Computed values

Hg3AsS4Br in P6_3mc, No. 186 by PBE0 -> V/N 27 Å^3/atom
KBOC in R3m, No. 160 by rVV10 -> lattice parameter a 10.128 Å, unit-cell parameter c 8.851 Å; vs observed: a = 10.062, c = 8.836 Å (X-ray diffraction)
antifluorite diberyllium boride by HSE06 -> ΔH_f 0.1 eV per atom; vs observed: formation enthalpy = -16.7 kcal/mol (298 K)
lithium triniobate in P2_1/c, No. 14 by BLYP -> V/N 12 Å^3/atom; vs observed: volume = 11.40 Å³/atom (diffraction)
barium zinc oxysulfide in Cmcm, No. 63 by vdW-DF3-opt2 -> V/N 19 Å^3/atom; vs observed: volume = 19.47 Å³/atom (240 K, diffraction)
chalcopyrite copper gallium telluride by LDA -> c33 86.1 GPa, c44 38.7 GPa, c66 39.4 GPa
tetragonal dimolybdenum nitride by B3LYP -> m_spin(Mo) 0.00 μB
BiAgP2S6 in P-1, No. 2 by AM05 (remark: it relaxed far from the starting structure) -> V/N 24 Å^3/atom; vs observed: volume = 21.67 Å³/atom (293 K, diffraction)
paraelectric rubidium dihydrogen phosphate in I-42d, No. 122 by rev-vdW-DF2 -> ΔH_f -1.9 eV per atom; vs observed: formation enthalpy = -1562.9 kJ/mol (298 K)
B2 CoHf by GGA-PBE -> ΔH_f -0.4 eV per atom; vs observed: formation enthalpy = -0.444 eV per atom (by direct synthesis calorimetry)
orthorhombic perovskite samarium scandate, single point on the r2SCAN geometry by B3LYP (remark: 4f levels left out) -> calculated smallest direct gap 6.50 eV; vs observed: SmScO3 (Pnma): band gap = 5.55 eV (film, ellipsometry)
Cr2AlC MAX phase in P63/mmc by GGA-PBEsol -> sound velocity, longitudinal 8.50 km/s, transverse sound velocity 5.15 km/s, Debye temperature T_D 766 K; vs observed: longitudinal speed of sound = 7550 m/s (211 MAX phase), transverse speed of sound = 4770 m/s, or 4.77 km/s (211 MAX phase), Debye temperature = 673 K (211 MAX phase, calorimetric)
perovskite potassium zinc fluoride by LAK -> c33 152 GPa, c44 35.5 GPa, c66 35.5 GPa; vs observed: C44 = 38.1 GPa
Ba2B6O13H4 in P2_1, No. 4 by GGA-PBE -> V/N 10 Å^3/atom; vs observed: volume = 9.86 Å³/atom (296 K, diffraction)
cesium manganese bromide in P6_3/mmc, No. 194 by revTPSS (remark: in its own antiferromagnetic order) -> net magnetic moment μ 0.0 μB/atom
Ce6Si4S17 in P-1, No. 2 by GGA-PBEsol -> m_spin(Ce) 1.01 μB